Calculated properties

formula, space group, system, method, result, measured
alpha-tellurium dioxide, -, -, DFT (r2SCAN), unit cell dimension a 4.845 Å; cell length c 7.701 Å, "a = 4.811, c = 7.613 Å (powder X-ray diffraction)"
sodium lutetium sulfide, "I4₁/amd, tetragonal", -, hybrid DFT (HSE06), unit cell dimension a 5.467 Å; cell length c 11.45 Å; mass density 5.085 g/cc; mean nearest-neighbour (NN) spacing 2.686 Å; mean S–neighbor distance (5 nearest neighbors) 2.726 Å, -
Y₂Zn₂In, "P4/mbm, tetragonal", -, DFT (r2SCAN), unit cell dimension a 7.212 Å; cell length c 4.360 Å, -
Mo4Cr, I4/m, -, DFT (r2SCAN), unit cell dimension a 6.923 Å; cell length c 3.098 Å; mass density 9.747 g/cc; mean nearest-neighbour (NN) spacing 2.660 Å; closest atom–atom distance 2.660 Å, -
Pt₃Si, "Pnma, orthorhombic", "Co_Pt (site 2 of 2), 1 in 24", DFT (r2SCAN), unit cell dimension a 5.655 Å; b 7.557 Å; cell length c 5.522 Å; ⟨d⟩ from the doped site to its 2 NNs 2.506 Å; ΔV_atom/V_atom -0.585 %, -
Ti4Nb3, I4/mmm, -, DFT (r2SCAN), unit cell dimension a 3.300 Å; cell length c 22.50 Å; mass density 6.375 g/cc; mean nearest-neighbour (NN) spacing 2.803 Å; closest atom–atom distance 2.780 Å, -
Cr₂Rh₉Co, "P4/mmm, tetragonal", "Mn_Co, 1 in 4", DFT (r2SCAN), unit cell dimension a 3.775 Å; cell length c 11.32 Å; ⟨d⟩ from the doped site to its 12 NNs 2.684 Å; ΔV_atom/V_atom 0.405 %, -
LiAg₃Br₄, "I4̄2m, tetragonal", "Zn_Li, 1 in 4", DFT (r2SCAN), unit cell dimension a 6.183 Å; cell length c 12.19 Å; ⟨d⟩ from the doped site to its 4 NNs 2.484 Å; ΔV_atom/V_atom 0.959 %, -
Y6Te3Se2, C2/m, -, DFT (r2SCAN), unit cell dimension a 7.182 Å; b 4.147 Å; cell length c 20.97 Å, -
Sr₃Hf₂O₇, "Ccce, orthorhombic", "P_O (site 2 of 3), 1 in 14", DFT (r2SCAN), unit cell dimension a 5.762 Å; b 22.10 Å; cell length c 5.758 Å; average nearest-neighbor distance at the doped site 2.603 Å; ΔV_atom/V_atom 4.972 %, -
MgGa₅, "C2/m, monoclinic", -, DFT-PBEsol, unit cell dimension a 9.662 Å; b 4.011 Å; cell length c 5.866 Å; mass density 5.785 g/cc; mean nearest-neighbour (NN) spacing 2.856 Å; lattice parameter β (conventional cell) 109.6 °, -
PtAgBi2O6, R3, -, DFT-PBEsol, unit cell dimension a 5.759 Å; cell length c 15.07 Å, -